Simulation summary

In2PBi [I-42d] was studied in SCAN+rVV10, where its theoretical band gap equals 0.00 eV.

PbGe₂F₆ [C2/m] was studied in PBEsol, where its theoretical band gap equals 3.20 eV.

W₄Te₇S [Pm] was studied in r2SCAN+rVV10, where its theoretical band gap equals 0.00 eV.

Within HSE06, AlNb₂V₃ [P4/mmm] is found to have a theoretical band gap of 0.00 eV.

SnBaO₂ [Pmmn] was studied in sX-LDA, where its theoretical band gap equals 1.73 eV.

Zr3CuAs [Cmcm] was studied in vdW-DF-C09, where its theoretical band gap equals 0.00 eV.

Within LDA, AgCo₂Sb₄ [R3̄m] is found to have a theoretical band gap of 0.00 eV.

AgLa₅S₈ [I4̄] was studied in r2SCAN0, where its theoretical band gap equals 3.41 eV.

Within HSE06, β-YDS is found to have a theoretical band gap of 6.61 eV.

Within TM, ilmenite NiTiO3 [R-3] is found to have a theoretical band gap of 1.86 eV.

Within SCAN, NbTaY₂Si₂ [P4̄m2] is found to have a theoretical band gap of 0.00 eV.

Within HSE06, TiSn3S7Se [R3m] is found to have a theoretical band gap of 1.27 eV.

Experimentally, CrVO4 (orthorhombic CrVO4-type (phase III), Cmcm) at ambient pressure has a band gap of 2.62 eV (powder, 300 K, optical absorption). Within HSE06, α-MnMoO4-type chromium orthovanadate (P = 3 GPa) is found to have a theoretical band gap of 3.22 eV.

Within HSE06+D3, C₁₀H₅ClO₃ [P1̄] is found to have a theoretical band gap of 4.01 eV.

Within r2SCAN+D3(BJ), NbZrHf₂S₈ [P3m1] is found to have a theoretical band gap of 0.00 eV.

Measurements on unstrained MgTe (phase not stated) find a band gap of 3.6 eV. NaCl-type magnesium telluride (uniaxially strained by +0.5% along [001]) was studied in HSE06, where its theoretical band gap equals 1.01 eV.